Calculated properties

[optB86b-vdW] tetragonal SrZnRuO4 (I4mm): density of states within about 0.2 eV of the Fermi level = 0.471 states/eV per atom
[DFT (PBEsol)] In2Al2PBi3 (Pmm2): volume = 31.3 Å³/atom
[revPBE] orthorhombic SrYIr4C4 (F222): formation energy = 0.06 eV/atom
[PW91] tetragonal Sn3Ge (P-4m2), (001) plane strained biaxially by -2.4%, remaining dimensions unchanged: lowest optical phonon at the zone centre (negative if imaginary) = 36.83 cm⁻¹
[r²SCAN+D3(BJ)] 1T-PtS2: volume = 18.5 Å³/atom; vs experiment: volume 18.26 Å³/atom (diffraction)
[MACE-MPA-0 (machine-learned potential)] CuGaO2 (P3m1): lowest optical phonon at the zone centre (negative if imaginary) = 57.69 cm⁻¹
[PBE+D3(BJ)] tetragonal Pb9TiO11 (P4), (001) biaxial strain, ε = -0.75%: lattice constant a = 9.011 Å, lattice constant c = 4.793 Å, density = 8.913 g/cm³, mean distance to the nearest neighbour = 2.204 Å, shortest distance from Pb to its first shell of neighbours = 2.311 Å, longest distance from Pb to its first shell of neighbours = 2.423 Å
[DFT (PBEsol)] orthorhombic perovskite MgGeO3, +3% uniaxial deformation along [001], cell otherwise fixed: computed band gap = 2.75 eV; vs experiment: unstrained MgGeO3 (Pbca): optical gap 5.68 eV (polycrystal, 295 K, diffuse reflectance)
[PET-OMat-S (machine-learned potential)] fluorite-type LuH2 (Fm-3m) (remark: without LO-TO splitting): highest zone-center phonon frequency = 1185 cm-1; vs experiment: highest zone-centre phonon 1200 cm⁻¹ (powder, Raman spectroscopy)
[PBE+D3(BJ)] trigonal Te (P3121), (10-10) biaxial strain, ε = +0.5%: energy relative to the unstrained cell = 0.324 meV/atom, mean in-plane stress, positive in tension = 0.338 GPa
[GFN1-xTB (tight binding)] trigonal W3MoS7Se (P3m1): volume = 17.3 Å³/atom
[PET-MAD-S 1.6 (machine-learned potential)] calcite-type NaNO3, at a pressure of 1.5 GPa: volume = 11.7 Å³/atom; vs experiment: NaNO3 (R-3c) at ambient pressure: volume 12.69 Å³/atom (diffraction)
[PET-OMat-S (machine-learned potential)] orthorhombic SnGeO4 (Pmn21), (010) plane strained biaxially by +2%, remaining dimensions unchanged: energy relative to the unstrained cell = 11.90 meV/atom, mean in-plane stress, positive in tension = 8.117 GPa
[hybrid DFT (HSE06)] WMoSe4, ultrathin sheet, strained -1% along both in-plane axes: electron affinity = 3.54 eV
[MACE-MPA-0 (machine-learned potential)] monoclinic InGa3Al2N6 (Cm): elastic Debye temperature = 611.5 K
[DFT (r2SCAN)] cubic GeSb (Fm-3m), (001) biaxial strain, ε = +1% (remark: doubtful): density of states at the Fermi level = 0.478 states/eV per atom
[r²SCAN+D3(BJ)] Ga4SeS3 (P3m1), -2.4% biaxial strain in the (0001) plane: energy relative to the unstrained cell = 12.61 meV/atom, mean in-plane stress, positive in tension = -3.802 GPa
[DFT (r2SCAN)] orthorhombic NiCoN2Cl2 (Amm2), constrained to the NiZnN2Cl2 lattice: net magnetic moment = 0.38 μB/atom
[LAK] rhombohedral Ti5Pt5Ge3Si2 (R3m): mean electron effective mass = 0.57 m_e
[LDA+SOC] trigonal SnSiGe2 (P3m1), +3% uniaxial deformation along [11-20], cell otherwise fixed: density of states within about 0.2 eV of the Fermi level = 0.071 states/eV per atom
[PBE0@PBE] CdSn2ZnO4 (P4mm): computed band gap = 2.23 eV
[DFT (PBE)] KMgF3 fluoroperovskite, (001) biaxial strain, ε = +1.2% (remark: without LO-TO splitting): highest zone-center phonon frequency = 450 cm-1; vs experiment: unstrained KMgF3 (Pm-3m): highest zone-centre phonon 456.7 cm⁻¹ (single crystal, infrared reflectivity at room temperature)
[GW (G₀W₀@PBE)] trigonal InGa5P3As3 (P3m1), at a pressure of 4.5 GPa: computed smallest direct gap = 1.600 eV
[vdW-DF-cx] CsCl-type LuHg (Pm-3m): volume = 22.2 Å³/atom; vs experiment: volume 23.46 Å³/atom (diffraction)
[DFT (r2SCAN)] tetragonal Ca2SnPBr3 (P4/mmm): formation energy = -1.55 eV/atom
[PET-OMat-S (machine-learned potential)] monoclinic PtNi3GeSi3 (Pm), under +3% shear between [010] and [100]: energy relative to the unstrained cell = 3.349 meV/atom, shear stress = 2.705 GPa
[mBJ] HfSn3O8 (C222), -0.75% biaxial strain in the (001) plane (remark: doubtful): hole mass (harmonic mean over directions) = 3.238 m_e
[DFT (r2SCAN)] orthorhombic BaCa2Ti3O9 (Cmmm), constrained to the BaSr2Ti3O9 lattice: computed band gap = 2.19 eV
[MACE-MPA-0 (machine-learned potential)] monoclinic Fe2PdNiB4 (Pm): bulk modulus = 232 GPa
[DFT (PBEsol)] trigonal HfSiC2 (P3m1), +2% uniaxial deformation along [0001], cell otherwise fixed: hole mass (harmonic mean over directions) = 0.683 m_e, energy relative to the unstrained cell = 3.765 meV/atom, uniaxial stress, positive in tension = 4.840 GPa
[HSEsol] cubic LaAs (Fm-3m), constrained to the LaP lattice: computed band gap = 0.00 eV
[DFT (PBEsol)] hexagonal MnTe (P63/mmc), at a pressure of 2 GPa: volume = 20.0 Å³/atom; vs experiment: MnTe (Fm-3m) at ambient pressure: volume 26.73 Å³/atom (diffraction)